DFT results

LiZrNSe (Pmmn) was studied in r2SCAN+rVV10, where its E_f equals -1.7 eV/atom.
Within r²SCAN, YTiO₃Cl (P4/nmm) is found to have a maximum zone-center phonon frequency without the nonanalytic correction of 1042 cm^-1.
Within r²SCAN, Li₁₇Sr₆Rh₆ (Fm3̄m) is found to have a mass density of 3.60 g/cm^3, an energy above the lowest-energy combination of other phases of 47 meV per atom, an E_coh per atom of 2.49 eV/atom and an electronic density of states at the Fermi level N(E_F) of 0.42 per eV per atom.
Na₂TlBO₃ (Pmmn) was studied in r²SCAN, where its m_e* equals 0.67 m_0.
Within r2SCAN+rVV10, Sn₂TeI₂ (R3̄m) (remark: without LO-TO splitting) is found to have a top zone-centre optical mode of 142 cm^-1.
Ho₅Ru₂Cu₃ (R3̄m) was studied in PBEsol, at 300 K with vibrations, where its finite-temperature volume V at 300 K (DFT-PBEsol, vibrations included) equals 19.20 Å^3/atom.
Pt₃C₂O₂ (P3̄1m) (wavelength: 1064, thickness: 10) was studied in PBEsol, where its minimum plasma energy over polarizations equals 0.03 eV, its intermediate principal plasma energy normalized to the largest equals 1, its reflectivity at 1064 nm equals 67 %, its −Re(ε)/Im(ε) at a wavelength of 1064 nm equals 1.07, its CIELAB L* equals 67 and its red–green coordinate a* equals 4.
LiGeBr3 (R3c) (carriers: both) was studied in a calculation of masses (PBEsol's bands fitted to HSE06's, with spin-orbit coupling), where its p-type Fermi surface complexity factor calculated with the HSE06 hybrid functional equals 1, its assured valence-band Fermi surface complexity factor N_v*K* from HSE06 equals 1 and its min[E_VB1(k) − E_VB2(k)] for the top two valence bands near the VBM (HSE06) equals 0.67 eV.
CsAsO₂ (Pbcm) was studied in r2SCAN+rVV10, where its volume equals 21 Å^3/atom.
LaBiO₂Se (I4mm) was studied in r2SCAN+rVV10, where its E_f equals -2.3 eV/atom.
Within HSE06, RbTlSe (Pnma) is found to have a calculated bandgap of 2.0 eV.
TlHgTaS4 (I-4) was studied in PBE, where its volume equals 30 Å^3/atom.
Within PBEsol, CaBeSi (P4/nmm) is found to have a resistivity ρ at 300 K of 58 μΩ cm.
Within r²SCAN, SrSi(PO4)2 (P-3) is found to have an E_f of -2.8 eV/atom.
Within optB86b-vdW, orthorhombic PdS2 (Pbca) is found to have a magnetic moment per atom of 0.0 μ_B/atom.
Within r²SCAN, V5NiGe2 (I4/mcm) is found to have a largest atomic magnetic moment of 1.04 μB, a μ_0M of 0.00 T, a magnitude of the spin polarization at the Fermi level of 0.0 % and a lowest energy among non-FM spin configurations, referenced to FM of -20 meV per magnetic atom.
Within PET-OMAD, anharmonic (SCPH), static frequency at 300 K, on a structure that the potential relaxed and DFT didn't, HgGa2O4 (Fd-3m) (temperature: 300) is found to have a static ω(Γ) of the lowest optical branch at T = 300 K (SCPH, MLIP) of 79 cm^-1.
Within r2SCAN+rVV10, Pb(OH)2 (C2/c) is found to have an energy above the lowest-energy combination of other phases of 11 meV per atom.
Experimentally, CaIrO3 (Cmcm) has a saturation moment per atom of 0.008 μB (polycrystal, 5 K, SQUID magnetometry). Within r2SCAN+rVV10, post-perovskite CaIrO₃ (remark: the magnetic order is undecided) is found to have a magnetic moment per atom of 0.0 μ_B/atom.
SrGaZrN₃ (R3m) was studied in r2SCAN+rVV10, where its E_f equals -1.2 eV/atom.
Within HSE06, PtBe2 (Fm-3m) is found to have a calculated bandgap of 0.0 eV.
KAlSi (P4/nmm) was studied in PBEsol, where its smallest principal value of the phonon-limited resistivity tensor at 300 K equals 46.59 μΩ cm, its resistivity anisotropy ρ_max/ρ_min equals 229.89, its resistivity due to phonon scattering at 77 K, calculated with Ziman's formula equals 8.91 μΩ cm, its phonon-limited (1/ρ)(dρ/dT) at T = 300 K equals 0.38 % per K, its τ_Drude(300 K) equals 14.6 fs and its ħω_p (PBEsol) equals 2.19 eV.
Within phonons alone in r2SCAN, at 300 K, CaHo₃Ni₄B₁₆ (I4mm) is found to have a mean free path of conduction electrons at 300 K with the r2SCAN meta-GGA of 10.6 nm.
Within r²SCAN, Mn₂ZnGa (I4/mmm) is found to have a volume of 14 Å^3/atom.
BaSiH6 (R-3m) was studied in r2SCAN+rVV10, where its E_f equals -0.3 eV/atom.
Within r2SCAN+rVV10, La2Ni2I (P21/m) is found to have a magnetic moment per atom of 0.0 μ_B/atom.
LiRhBeGe (F4̄3m) was studied in isotropic Eliashberg theory in PBEsol, where its superconducting T_c within the isotropic approximation to Eliashberg theory equals 10.5 K.
double perovskite LiLa₂SbO₆ was studied in r2SCAN, of the electrons alone, at long wavelengths, where its refractive index n equals 2.036 and its refractive index anisotropy (Δn) equals 0.035.
SrMg₂Ga₂N₄ (Cm) was studied in r²SCAN, where its volume equals 13 Å^3/atom.
Zr₄AsSBr₄ (P3̄m1) was studied in r2SCAN, from the Fermi surface, where its ⟨ω_p⟩ equals 3.99 eV.
Sr2Pt (R-3m) (wavelength: 633, thickness: 10) was studied in PBEsol, for the best-conducting or the mean polarisation, where its energy ħω_pl of the lowest plasma resonance (highest-conductivity or mean polarisation) equals 6.73 eV.
CrB-type SrGe was studied in PBEsol, where its mass density equals 4.77 g/cm^3 and its electronic density of states at the Fermi level N(E_F) equals 0.35 per eV per atom.